LiRuAl2 in P4/mmm
functional: DFT (PBEsol)
formation energy: -0.47 eV per atom

SnCs₃Po₃ in C2/m
functional: r2SCAN+rVV10
formation energy: -0.91 eV per atom

ordered Ca₂Ga₂AlO₇ in Cm
functional: HSE06 hybrid DFT
formation energy: -2.52 eV per atom

Ca2Th2Ge3 in I213
functional: r2SCAN meta-GGA
formation energy: -0.75 eV per atom

Al₂GaFeMn₂ in Pmmm
functional: r2SCAN meta-GGA
formation energy: -0.27 eV per atom

Rb₃Bi₂P₃O₁₂ in Ia-3d
functional: r2SCAN meta-GGA
formation energy: -2.12 eV per atom

Si₃₁C₃₃ in P-43m
functional: HSE06 hybrid DFT
formation energy: -0.22 eV per atom

SnIn₂HgS₆ in I4₁/amd
functional: r2SCAN meta-GGA
formation energy: -0.58 eV per atom

Cd₂AgTlS₄ in P222₁
functional: r2SCAN+rVV10
formation energy: -0.49 eV per atom

OsScBa₂O₆ in Fm-3m
functional: r2SCAN meta-GGA
formation energy: -2.79 eV per atom

Ta8SbSe in P4mm
functional: r2SCAN meta-GGA
formation energy: -0.19 eV per atom

CsSi₃P₂ in Amm2
functional: r2SCAN+rVV10
formation energy: -0.28 eV per atom

Nb₃K₂S₆ in P6₃/mcm
functional: r2SCAN meta-GGA
formation energy: -1.45 eV per atom

Ta₃Li₃B₈ in R-3m
functional: r2SCAN meta-GGA
formation energy: -0.55 eV per atom

Nb₂BC in Cmcm
functional: DFT (PBEsol)
formation energy: -0.73 eV per atom

NiLuSi in P6₃/mmc
functional: r2SCAN meta-GGA
formation energy: -0.80 eV per atom

ThRu4Ge2 in P42/mnm
functional: r2SCAN meta-GGA
formation energy: -0.44 eV per atom

IrSnZnMgSbO₈ in P2
functional: HSE06 hybrid DFT
formation energy: -1.55 eV per atom

WTi₅Pb₁₈O₃₆ in Cm, spin polarisation off
functional: r2SCAN+rVV10
formation energy: -1.74 eV per atom

Lu2S3 in C2/m
functional: r2SCAN+D4
formation energy: -2.29 eV per atom

Fe₂Ca₂O₅ in R-3m
functional: r2SCAN+U
formation energy: -2.37 eV per atom
lab value: Fe2Ca2O5 (Pnma): formation enthalpy -2140 kJ/mol (298 K, thermochemical tables)

Ru₂ThSi₂ in I4/mmm
functional: r2SCAN meta-GGA
formation energy: -0.99 eV per atom

ordered Cd₀.₈Zn₀.₂Te₀.₄Se₀.₆ in R3m
functional: r2SCAN meta-GGA
formation energy: -0.68 eV per atom

La2ZnO4 in P42/ncm
functional: r2SCAN meta-GGA
formation energy: -3.05 eV per atom

CuGeAsTe in Pmn2₁
functional: r2SCAN meta-GGA
formation energy: -0.09 eV per atom

CuThNS in R-3m
functional: r2SCAN meta-GGA
formation energy: -1.49 eV per atom

Zr₂KOTe₂ in P4/mmm
functional: r2SCAN+rVV10
formation energy: -1.73 eV per atom

Cu₃Gd₁₁CeSrO₂₄ in P-1
functional: HSE06 hybrid DFT
formation energy: -2.88 eV per atom

CdPd₃ in P6₃/mmc
functional: r2SCAN meta-GGA
formation energy: -0.28 eV per atom

V₂CuO₆ in P-1
functional: r2SCAN+U+rVV10
formation energy: -1.94 eV per atom

Os₂DyCaSi₂ in P4/nmm
functional: r2SCAN meta-GGA
formation energy: -0.63 eV per atom

WCr₂Lu₂O₁₂ in Fddd
functional: r2SCAN meta-GGA
formation energy: -2.57 eV per atom